Sc2TiB4N [R-3m] by phonons alone in r²SCAN, at 300 K -> electron MFP at 300 K (r²SCAN, incl. SOC correction if any) 16.0 nm, electron-phonon resistivity ρe-ph at T = 300 K 14.70 micro-ohm cm
NbNaO₃ [Pc] by r2SCAN -> average volume per atom 11.9 Å^3/atom; vs experimental value: NbNaO3 (Pbcm): volume = 11.92 Å³/atom (diffraction)
spinel Rh₂MnO₄ by HSE06 -> net spin moment 0.00 μB/atom
CsAsO3 [Cmce] by r2SCAN -> theoretical minimum vertical gap between the valence and conduction bands 4.22 eV